PET-MAD-S 1.6 (machine-learned potential) run on tetragonal Ga₂AlAs₃ [I4̄m2, #119] finished: G_VRH = 40.09 GPa, E_VRH = 99.85 GPa, single-crystal elastic constant C11 = 126.2 GPa, single-crystal elastic constant C12 = 22.61 GPa, single-crystal elastic constant C13 = 47.26 GPa, single-crystal elastic constant C33 = 101.6 GPa
PET-MAD-S 1.6 (machine-learned potential) run on monoclinic ScTi₄TaGa₈ [C2/m, #12] finished: G_VRH = 66.49 GPa, E_VRH = 165.5 GPa
PET-OMat-S (machine-learned potential) run on Ge4C [C2/m] finished: G_VRH = 54.75 GPa, E_VRH = 134.1 GPa
PET-OMat-S (machine-learned potential) run on cubic C [Fd3̄m, #227] finished: G_VRH = 493.2 GPa, E_VRH = 1066 GPa, single-crystal elastic constant C11 = 1000 GPa, single-crystal elastic constant C12 = 136.3 GPa, single-crystal elastic constant C44 = 538.8 GPa, VRH Poisson's ratio = 0.081 [lab value: shear modulus 536 GPa (diamond, treated as isotropic solid), Young's modulus 1143 GPa (single crystal), C11 1076 GPa (diamond, single crystal, 293 K, ultrasonic), C12 125 GPa (diamond, 300 K), C44 576 GPa (cubic, single crystal), Poisson's ratio 0.07 (diamond, indenter)]
PET-OMAD-S (machine-learned potential) run on B2 RuTi [Pm3̄m, #221] finished: G_VRH = 103.1 GPa, E_VRH = 265.0 GPa, single-crystal elastic constant C11 = 396.4 GPa, single-crystal elastic constant C12 = 110.9 GPa, single-crystal elastic constant C44 = 82.69 GPa, VRH Poisson's ratio = 0.286
RPBE run on wurtzite InSb [P6₃mc, #186] (remark: doubtful) finished: G_VRH = 17.80 GPa, E_VRH = 45.17 GPa, single-crystal elastic constant C11 = 58.08 GPa, single-crystal elastic constant C12 = 23.90 GPa, single-crystal elastic constant C13 = 15.05 GPa, single-crystal elastic constant C33 = 68.81 GPa [lab value: InSb (F-43m): shear modulus 22.1 GPa (isotropic average of measured elastic constants); InSb (zincblende, F-43m): Young's modulus 61.9 GPa (isotropic polycrystal average)]
PET-MAD-S 1.6 (machine-learned potential) run on rhombohedral YAlN₂ [R3̄m, #166] finished: G_VRH = 106.2 GPa, E_VRH = 267.9 GPa, single-crystal elastic constant C11 = 342.3 GPa, single-crystal elastic constant C12 = 124.2 GPa, single-crystal elastic constant C13 = 80.85 GPa, single-crystal elastic constant C33 = 426.7 GPa
LDA run on tetragonal NbN [I4₁md, #109] finished: G_VRH = 257.9 GPa, E_VRH = 622.8 GPa, single-crystal elastic constant C11 = 758.6 GPa, single-crystal elastic constant C12 = 168.9 GPa, single-crystal elastic constant C13 = 165.1 GPa [lab value: NbN (hexagonal epsilon-NbN, P63/mmc): shear modulus 200.5 GPa (ceramic, 300 K, ultrasonic interferometry); NbN (hexagonal): Young's modulus 480 GPa]
SevenNet-l3i5 (machine-learned potential) run on SrMg2Bi2 [P-3m1], on the lattice of CaMg2Bi2 finished: G_VRH = 15.06 GPa, E_VRH = 40.74 GPa, single-crystal elastic constant C11 = 63.24 GPa, single-crystal elastic constant C12 = 36.55 GPa, single-crystal elastic constant C13 = 35.96 GPa, single-crystal elastic constant C33 = 70.25 GPa
MACE-MPA-0 (machine-learned potential) run on Co2FeIn [P4/mmm] finished: G_VRH = 73.37 GPa, E_VRH = 188.6 GPa, single-crystal elastic constant C11 = 239.1 GPa, single-crystal elastic constant C12 = 110.8 GPa, single-crystal elastic constant C13 = 121.2 GPa, single-crystal elastic constant C33 = 159.6 GPa
SevenNet-l3i5+D3(BJ) (machine-learned potential) run on trigonal CeCuGeH [P3̄m1, #164] finished: G_VRH = 42.98 GPa, E_VRH = 113.8 GPa, single-crystal elastic constant C11 = 192.2 GPa, single-crystal elastic constant C12 = 87.28 GPa, single-crystal elastic constant C13 = 81.06 GPa, single-crystal elastic constant C33 = 118.8 GPa
PET-MAD-S 1.6 (machine-learned potential) run on rhombohedral LiCuIBr [R3m, #160] finished: G_VRH = 8.75 GPa, E_VRH = 23.84 GPa, single-crystal elastic constant C11 = 46.01 GPa, single-crystal elastic constant C12 = 23.52 GPa, single-crystal elastic constant C13 = 18.41 GPa, single-crystal elastic constant C33 = 47.40 GPa
SevenNet-0 (machine-learned potential) run on cubic TiAl₁₂ [Im3̄, #204] finished: G_VRH = 21.42 GPa, E_VRH = 58.84 GPa, single-crystal elastic constant C11 = 102.4 GPa, single-crystal elastic constant C12 = 64.89 GPa, single-crystal elastic constant C44 = 23.41 GPa, VRH Poisson's ratio = 0.373
PET-MAD-S 1.6+D3(BJ) (machine-learned potential) run on trigonal InGa₃S₄ [P3m1, #156] finished: G_VRH = 21.42 GPa, E_VRH = 54.01 GPa, single-crystal elastic constant C11 = 108.5 GPa, single-crystal elastic constant C12 = 35.67 GPa, single-crystal elastic constant C13 = 12.81 GPa, single-crystal elastic constant C33 = 43.01 GPa
PET-MAD-S 1.6 (machine-learned potential) run on rhombohedral Al₇As₂Sb₅ [R3m, #160] finished: G_VRH = 30.33 GPa, E_VRH = 76.78 GPa, single-crystal elastic constant C11 = 98.38 GPa, single-crystal elastic constant C12 = 34.98 GPa, single-crystal elastic constant C13 = 28.19 GPa, single-crystal elastic constant C33 = 112.3 GPa
GGA-PBEsol run on rhombohedral CdZn₃O₄ [R3m, #160] finished: G_VRH = 27.51 GPa, E_VRH = 77.09 GPa, single-crystal elastic constant C11 = 175.8 GPa, single-crystal elastic constant C12 = 103.1 GPa, single-crystal elastic constant C13 = 97.44 GPa, single-crystal elastic constant C33 = 227.8 GPa
PET-OMat-S (machine-learned potential) run on orthorhombic Hf₂TiCN₂ [Imm2, #44] finished: G_VRH = 156.9 GPa, E_VRH = 388.0 GPa, VRH Poisson's ratio = 0.236, longitudinal acoustic velocity (polycrystalline average) = 6.469 km/s, transverse sound velocity vt of the polycrystalline aggregate = 3.800 km/s, Debye temperature from elastic constants = 558.4 K
SevenNet-0 (machine-learned potential) run on Ba2ZrSnO6 [P4/mmm] finished: G_VRH = 84.94 GPa, E_VRH = 213.5 GPa, single-crystal elastic constant C11 = 259.5 GPa, single-crystal elastic constant C12 = 96.32 GPa, single-crystal elastic constant C13 = 85.57 GPa, single-crystal elastic constant C33 = 261.8 GPa
GGA-PBEsol run on monoclinic Na₂ZnHfO₄ [C2/m, #12] finished: G_VRH = 57.31 GPa, E_VRH = 146.0 GPa, VRH Poisson's ratio = 0.274, longitudinal acoustic velocity (polycrystalline average) = 5.373 km/s, transverse sound velocity vt of the polycrystalline aggregate = 2.998 km/s
PET-MAD-S 1.6 (machine-learned potential) run on trigonal Zr₁₀AlGaSi₆ [P3̄1m, #162] finished: G_VRH = 75.74 GPa, E_VRH = 187.6 GPa, single-crystal elastic constant C11 = 234.2 GPa, single-crystal elastic constant C12 = 73.54 GPa, single-crystal elastic constant C13 = 63.51 GPa, single-crystal elastic constant C33 = 209.2 GPa
MACE-MPA-0 (machine-learned potential) run on BaMg2P2 [P-3m1] finished: G_VRH = 39.10 GPa, E_VRH = 96.15 GPa, single-crystal elastic constant C11 = 108.3 GPa, single-crystal elastic constant C12 = 36.21 GPa, single-crystal elastic constant C13 = 34.94 GPa, single-crystal elastic constant C33 = 104.4 GPa
GFN1-xTB (tight binding) run on marshite (CuI) finished: G_VRH = 16.97 GPa, E_VRH = 46.03 GPa, single-crystal elastic constant C11 = 66.54 GPa, single-crystal elastic constant C12 = 46.50 GPa, single-crystal elastic constant C44 = 24.17 GPa [lab value: C11 45.1 GPa (sphalerite), C12 30.7 GPa (sphalerite), C44 18.2 GPa (sphalerite)]
LDA run on Cu2O [Pn-3m] finished: G_VRH = 2.05 GPa, E_VRH = 6.12 GPa, single-crystal elastic constant C11 = 150.7 GPa, single-crystal elastic constant C12 = 135.4 GPa, single-crystal elastic constant C44 = 0.48 GPa [lab value: shear modulus 10.35 GPa (cuprite), Young's modulus 30.1 GPa, C11 121 GPa, C12 100.3 GPa (pulse-echo), C44 10.9 GPa (4 K, ultrasonic pulse echo)]
PET-OMat-S (machine-learned potential) run on VH2 [Fm-3m], on the lattice of TiH2 finished: G_VRH = 57.78 GPa, E_VRH = 139.2 GPa, single-crystal elastic constant C11 = 152.4 GPa, single-crystal elastic constant C12 = 41.41 GPa, single-crystal elastic constant C44 = 59.36 GPa, VRH Poisson's ratio = 0.204
PET-OMAD-S (machine-learned potential) run on tetragonal YScGa₄Al₂N₈ [I4̄m2, #119] finished: G_VRH = 60.73 GPa, E_VRH = 162.2 GPa, single-crystal elastic constant C11 = 254.0 GPa, single-crystal elastic constant C12 = 104.8 GPa, single-crystal elastic constant C13 = 135.4 GPa, single-crystal elastic constant C33 = 215.9 GPa
GGA-PBEsol run on cubic Ca₃TaO₄ [Pm3̄m, #221], on the lattice of Ca3VO4 (remark: doubtful: differences from other cells or methods may come from unequal k-meshes, smearings or other settings) finished: G_VRH = 85.84 GPa, E_VRH = 215.2 GPa, single-crystal elastic constant C11 = 298.6 GPa, single-crystal elastic constant C12 = 69.20 GPa, single-crystal elastic constant C44 = 70.61 GPa
GGA-PBE run on wurtzite ZnSe [P6₃mc, #186] finished: G_VRH = 26.63 GPa, E_VRH = 69.05 GPa, single-crystal elastic constant C11 = 94.20 GPa, single-crystal elastic constant C12 = 42.02 GPa, single-crystal elastic constant C13 = 31.04 GPa [lab value: ZnSe (F-43m): shear modulus 29.1 GPa, Young's modulus 71 GPa (298 K, Irtran 4)]
GFN1-xTB (tight binding) run on trigonal In₅AlN₆ [P3m1, #156] finished: G_VRH = 29.36 GPa, E_VRH = 78.37 GPa, single-crystal elastic constant C11 = 121.0 GPa, single-crystal elastic constant C12 = 58.12 GPa, single-crystal elastic constant C13 = 54.57 GPa, single-crystal elastic constant C33 = 134.5 GPa
EAM (force field) run on fcc Al, started as I4/mmm finished: G_VRH = 29.43 GPa, E_VRH = 78.43 GPa, single-crystal elastic constant C11 = 112.7 GPa, single-crystal elastic constant C12 = 60.75 GPa, single-crystal elastic constant C44 = 32.00 GPa, total energy with respect to the face-centered cubic phase = 0.00 meV atom⁻¹ [lab value: shear modulus 26.1 GPa (293 K), Young's modulus 69 GPa (293 K), C11 106.8 GPa (single crystal, 300 K), C12 60.7 GPa (fcc, single crystal), C44 28.3 GPa (at room temperature, on a single crystal)]
GGA-PBEsol run on trigonal InAl₂As₃ [P3m1, #156] finished: G_VRH = 34.34 GPa, E_VRH = 87.78 GPa, single-crystal elastic constant C11 = 118.1 GPa, single-crystal elastic constant C12 = 42.87 GPa, single-crystal elastic constant C13 = 35.96 GPa
revPBE+D3(BJ) run on trigonal Se [P3221] finished: G_VRH = 24.66 GPa, E_VRH = 59.80 GPa, single-crystal elastic constant C11 = 48.73 GPa, single-crystal elastic constant C12 = 10.51 GPa, single-crystal elastic constant C13 = 32.64 GPa [lab value: shear modulus 9 GPa, Young's modulus 24 GPa, C11 19.8 GPa (at room temperature, on a single crystal), C12 7.1 GPa (hexagonal, single crystal, 300 K), C13 20.2 GPa (at room temperature, on a single crystal)]
MACE-MPA-0 (machine-learned potential) run on Ta2NbCN2 [Pm] finished: G_VRH = 83.16 GPa, E_VRH = 226.3 GPa, VRH Poisson's ratio = 0.361, longitudinal acoustic velocity (polycrystalline average) = 5.708 km/s, transverse sound velocity vt of the polycrystalline aggregate = 2.663 km/s, Debye temperature from elastic constants = 393.5 K